First-principles data

Experimentally, bulk Nb2SC (P63/mmc) has a band gap of 0 eV (a metal, no gap). We ran PBE on the (010) surface of Nb2SC (Imm2) (7.9 Å film) and found that its calculated energy band gap is 0.00 eV.
As measured, MgO3Zn2 (alloy, P63mc) has a band gap of 3.99 eV (film, optical transmission). We ran HSE06@PBE on MgO₃Zn₂ (P3m1) and found that its calculated energy band gap is 2.94 eV.
We ran r2SCAN on O₄SiSn (C222₁) and found that its calculated energy band gap is 3.63 eV.
When AlSb₂Sc (R3m) is calculated with LDA, the calculated energy band gap is 0.79 eV.